Calculated properties

With PW91, we obtain for diamond cubic Si in Fd-3m a volume of 20 Å³ per atom. Measurements on it find a volume of 20.02 Å³/atom (298 K, diffraction).
With r2SCAN meta-GGA, we obtain for a sheet of In2SeS in P63mc (1 layer) a calculated band gap of 2.1 eV.